First-principles data

crystal & symmetry & case & measured & method & remark & result \\
\hline
Mo3VS4Se4 & P3m1 & - & - & PBE+D3(BJ) & - & electronic DOS in a window of about ±0.4 eV centered on the Fermi energy 0.145 states/eV per atom; spin polarisation in the vicinity of the Fermi level -19.02 %; largest on-site spin moment 0.768 μB \\
GdNi5 intermetallic & P6/mmm, hexagonal & - & - & PBE+U & - & electronic DOS in a window of about ±0.2 eV centered on the Fermi energy 1.091 states/eV per atom; spin polarisation in the vicinity of the Fermi level -11.87 % \\
Bi4SeTe5 & - & 2D form, -1% uniaxial strain along the shortest lattice vector & - & PBEsol+D3 & doubtful: the k-points may have missed a band edge, or a crossing of bands & ionization potential 5.66 eV \\
Hg2ZnTe3 & C2 & -1% biaxial strain in the (100) plane & - & PBE0@PBE & - & theoretical energy gap 1.43 eV \\
Ga2TeSe & - & sheet & - & DFT (PBEsol) & doubtful & electron affinity 3.84 eV \\
scandium barium tantalum oxide (ScBa2TaO6) & P4/mmm, tetragonal & ordered P4/mmm structure with 33% unlike-atom pairs & - & DFT (PBE) & - & cell volume per atom 14.4 Å³/atom \\
Sn3SiO8 & C2/m & - & - & DFT (PBEsol) & - & cell volume per atom 11.0 Å³/atom \\
Sn2SSeTe2 & P3m1 & on the lattice of Pt2SSeTe2 & - & rev-vdW-DF2 & - & average nearest-neighbor distance 2.721 Å; ⟨d⟩ from the Sn site to its 6 NNs 2.747 Å \\
Mg3CdF8 & Cmmm & +3% uniaxial strain along [100] & - & DFT (PBEsol) & - & total energy per atom referenced to zero strain 4.817 meV atom⁻¹; uniaxial stress (tension positive) 4.281 GPa \\
calcium aluminum germanide (CaAlGe) & P-6m2, hexagonal & - & - & MACE-MPA-0 (machine-learned potential) & - & cell volume per atom 22.9 Å³/atom \\
TaMoN2 & C2/m & -2.4% uniaxial strain along [010], other dimensions held & - & DFT (PBE) & - & electronic DOS in a window of about ±0.4 eV centered on the Fermi energy 0.378 states/eV per atom; total energy per atom referenced to zero strain 10.81 meV atom⁻¹; uniaxial stress (tension positive) -13.80 GPa \\
potassium gold bismuth iodide (K2AuBiI6) & Fm-3m, cubic & - & - & HSE06 hybrid DFT & - & theoretical minimum vertical band gap 1.638 eV \\
CuAu-I ordered InGaAs2 & P-4m2, tetragonal & - & - & DFT-LDA & without LO-TO splitting & highest Γ-point phonon frequency 245 cm^-1 \\
hafnium ruthenium iridium oxide (HfRu2IrO8) & C2/m, monoclinic & - & - & DFT (PBE) & - & formation energy from the elements -1.50 eV/atom \\
NiWO4 & P2/c & spins ferromagnetic & NiWO4 (P2/c): ordered moment = 2.25 μB (for Ni, by neutron diffraction, on a single crystal) & DFT (PBE) & - & largest on-site spin moment 1.555 μB \\
cadmium zinc oxide (CdZnO2) & P3m1, trigonal & -0.75% biaxial strain parallel to (0001) & - & DFT-LDA & without LO-TO splitting & highest Γ-point phonon frequency 570 cm^-1 \\
TeMoO6 & P4mm, tetragonal & - & - & r2SCAN meta-GGA & - & cell volume per atom 13.5 Å³/atom \\
platinum palladium silicide (Pt3PdSi4) & Pm, monoclinic & uniaxial strain ε = -1.5% along [100] & - & RPBE+SOC & - & electronic DOS in a window of about ±0.2 eV centered on the Fermi energy 0.235 states/eV per atom \\
Ag2SnBr4Cl2 & I4/mmm, tetragonal & - & - & DFT (PBEsol) & without LO-TO splitting & highest Γ-point phonon frequency 337 cm^-1 \\
wurtzite BAs & - & -1% biaxial strain parallel to (0001) & - & CHGNet 0.3.0 (machine-learned potential) & - & total energy per atom referenced to zero strain 2.149 meV atom⁻¹; mean in-plane stress σ∥ (positive = tensile) -2.417 GPa \\
Ir4Ni4Ge3Si5 & Pm, monoclinic & - & - & DFT (PBEsol) & - & minimum first-shell distance around Ni 2.261 Å; d_max from Ni to its first coordination shell 2.949 Å \\
gallium phosphide (GaP) & R-3m, rhombohedral & at 12 GPa & GaP (phase not stated) at ambient pressure: band gap = 2.24 eV (indirect, approximate) & GW (G₀W₀@PBE) & - & theoretical energy gap 1.10 eV \\
zinc tin nitride (ZnSnN2) & R3m, rhombohedral & at 3 GPa & - & DFT (PBEsol) & - & unit-cell parameter a 3.362 Å; lattice parameter c 16.25 Å; D_calc 6.642 g/cc; average nearest-neighbor distance 2.026 Å; minimum first-shell distance around Zn 2.011 Å; d_max from Zn to its first coordination shell 2.069 Å \\
GeSSe & Pc, monoclinic & - & - & HSE03 & doubtful: it includes the strain energy of another functional's geometry & relative energy E_rel (reference: I212121 ordering) 0.714 meV atom⁻¹ \\